* LuSF in P-3m1: GGA-PBE bulk modulus K 82 GPa
* CsGdPt6B2 in P6/mmm: r2SCAN meta-GGA bulk modulus K 49 GPa
* CaFe2O4 in Cmcm: r2SCAN+U bulk modulus K 179 GPa; vs expt.: CaFe2O4 (Pnma): bulk modulus = 181 GPa (synchrotron powder diffraction in a diamond anvil cell)
* LuNiSi2 in Cmcm: r2SCAN meta-GGA bulk modulus K 138 GPa
* B13C2 in R-3m: r2SCAN meta-GGA bulk modulus K 230 GPa; vs expt.: bulk modulus = 239 GPa (trigonal boron carbide, ordered, single crystal, 293 K, single-crystal XRD in diamond anvil cell)
* SrEuCu4O4 in I-4m2: r2SCAN meta-GGA bulk modulus K 85 GPa
* Tc2Si in I4/mmm: r2SCAN meta-GGA bulk modulus K 298 GPa
* Gd2Rh6B in R3m: r2SCAN meta-GGA bulk modulus K 180 GPa